| Formula | Symmetry | Case | experiment | Method | Remark | Result |
|---|---|---|---|---|---|---|
| In2Sb4Te9 | - | sheet | - | DFT-PBEsol | - | VBM depth below vacuum 4.89 eV |
| Rb₂S (dirubidium sulfide) | #62 | - | Rb2S (Fm-3m): volume 37.31 Å³/atom (diffraction) | DFT (LDA) | - | atomic volume 31.7 Å^3/atom |
| Zn2GeP2Br2 | C2 | - | - | DFT-PBE | - | atomic volume 25.7 Å^3/atom |
| NiCo₆Ru | #6 | -2.25% axial strain in the [001] direction | - | MACE-MPA-0 (machine-learned potential) | - | atomic volume 11.3 Å^3/atom |
| C14 Laves phase Fe₂Ti | - | (112̄0)-plane biaxial strain: -2% | - | EAM (force field) | - | strain energy 10.71 meV atom⁻¹; average in-plane normal stress (+ tensile, − compressive) -6.516 GPa |
| Y2CuMn3Ge4 | Pmm2 | - | - | DFT-PBE | - | atomic volume 17.1 Å^3/atom |
| Cd₃F₂Br₂Cl₂ | #69 | +1% axial strain in the [010] direction | - | DFT-PBEsol | without LO-TO splitting | highest optical phonon frequency at Γ 482 1/cm |
| Mg3ZnSe4 | P3m1 | - | - | DFT-PBE | - | calculated bandgap energy 1.99 eV |
| SrHfO₃ (strontium hafnium oxide) | #160 | - | - | DFT-PBE | - | atomic volume 14.3 Å^3/atom |
| Ti₂ScKO₆ | #38 | - | - | DFT-PBE | - | volumetric mass density 3.731 g/cc; avg. NN distance r_NN 1.962 Å; lattice constant a 7.667 Å; b lattice parameter 5.490 Å; cell parameter along the c axis 5.832 Å; average distance from the Sc site to its 12 nearest neighbors 2.697 Å |
| ZnCd₂S₂Se | #156 | - | - | DFT-PBE | - | atomic volume 25.1 Å^3/atom |
| GaInO₃ | #148 | pressure: 8 GPa | - | DFT-PBEsol | - | relative volume variation -3.845 % |
| Co₉NbTi₂ | #65 | +3.6% axial strain in the [100] direction | - | DFT (r2SCAN) | - | longest Nb–X distance (X = first-shell neighbor) 2.609 Å; average transverse strain -0.916 % |
| AlInO₃ | #155 | (112̄0)-plane biaxial strain: -1.5% | - | PBE+D3(BJ) | - | calculated smallest direct gap 2.607 eV |
| NbLi₇O₆ | #146 | - | - | PET-OMAD-S (machine-learned potential) | - | elastic stiffness constant C44 74.56 GPa; Poisson's ratio (Voigt–Reuss–Hill average) 0.239; longitudinal sound velocity v_l (polycrystalline) 7.530 km/s; transverse wave speed c_T in a polycrystalline solid 4.407 km/s; Debye temperature from elastic constants 695.7 K |
| defect chalcopyrite zinc selenogallate | - | under +2.25% shear between [110] and [001] | - | optB88-vdW | - | orientationally averaged effective hole mass (harmonic average) 0.293 m₀; strain energy 1.448 meV atom⁻¹; stress in shear 0.782 GPa |